DFT results

Task: estimate the SevenNet-0+D3(BJ) (machine-learned potential) result for NbPO5 in P4/nmm (+1.6% biaxial strain in the (100) plane) (remark: without LO-TO splitting).
Answer: ω$_{max}$(Γ) 1092 1/cm

Task: estimate the r2SCAN result for InZrSc$_{2}$ in P4/mmm (-2% biaxial strain parallel to (001)).
Answer: density of states N(E) averaged over approximately E$_{F}$ ± 0.2 eV 0.873 states/eV per atom, mean carrier speed at the Fermi energy 3.000 10⁵ m/s and mean in-plane stress σ$_{∥}$ (positive = tensile) -1.339 GPa

Q: What does HSE06 give for Sn$_{3}$Mg$_{4}$GeN$_{8}$ in P1?
A: The volume per atom is 13.3 Å3/atom.

Task: estimate the HSE06 result for SnCa$_{2}$Te$_{3}$ in Immm (uniaxially strained by +2% along [010], zero transverse strain).
Answer: calculated direct band gap 1.654 eV

Task: estimate the mBEEF result for ZnTe (zinc telluride).
Answer: calculated bandgap energy 1.64 eV
Experimentally, it has a band gap of 2.26 eV (cubic, 300 K).

Q: What does PBEsol give for NbTaAl in Imma?
A: The density of states N(E) averaged over approximately E$_{F}$ ± 0.2 eV is 0.736 states/eV per atom, the polycrystalline shear modulus in the Voigt-Reuss-Hill approximation is 90.66 GPa, the isotropic Young's modulus in the Voigt–Reuss–Hill (VRH) scheme is 231.2 GPa, the Hill-averaged Poisson ratio is 0.275, the longitudinal sound speed in the polycrystalline material is 5.503 km/s and the polycrystalline transverse sound velocity is 3.066 km/s.

Task: estimate the HSE06 result for HgZn$_{2}$AsI$_{3}$ in Pm (+1.6% biaxial strain parallel to (010)).
Answer: lowest optical phonon frequency at Γ (imaginary shown as negative) 24.74 1/cm

Q: What does PBEsol+DMFT give for infinite-layer CuSrO$_{2}$ (strained +4.5% in shear between [110] and [001])?
A: The calculated bandgap energy is 0.00 eV.
Experimentally, CuSrO2 (Cmcm) has an optical gap of 1.42 eV (roughly, for light polarised along the Cu–O chains, at 300 K, by optical absorption and photoreflectance, on a single crystal).